First-principles data

- Hf in Fm-3m: LAK D(E) averaged from about 0.2 eV below to about 0.2 eV above E_F 1.209 states/eV per atom, mean Fermi speed 4.500 10⁵ m/s, VRH shear modulus G 57.49 GPa, E_VRH 146.4 GPa, stiffness matrix element C11 143.1 GPa, stiffness matrix element C12 89.86 GPa [experimental value: Hf (P63/mmc): shear modulus = 55.8 GPa (single crystal, Hill average of measured single-crystal constants), Young's modulus = 137 GPa (polycrystal, 298 K)]
- Cu3O12Si4 in Im-3: DFT (PBEsol) formation energy from the elements -1.87 eV atom⁻¹
- Hf2MnO6Zn in R3, on the lattice of MnZnTi2O6: DFT (PBE) nearest-neighbor distance averaged over all atoms 1.987 angstrom, mean Hf-site bond distance (CN = 6) 2.055 angstrom
- HfMoO5 in Pm: DFT (PBE) unit cell dimension a 3.964 angstrom, unit-cell edge length b 3.796 angstrom, c lattice constant 6.563 angstrom, ρ 6.038 g cm⁻³, nearest-neighbor distance averaged over all atoms 1.889 angstrom, conventional unit-cell parameter β 99.31 degrees